First-principles data

[DFT-PBE] monoclinic InGaO3, 5 GPa: volume = 12.4 Å³/atom; vs expt.: InGaO3 (P63/mmc) at ambient pressure: volume 11.42 Å³/atom (diffraction)
[DFT-r2SCAN] Li2RhGaO4 [P-3m1]: calculated band gap = 1.13 eV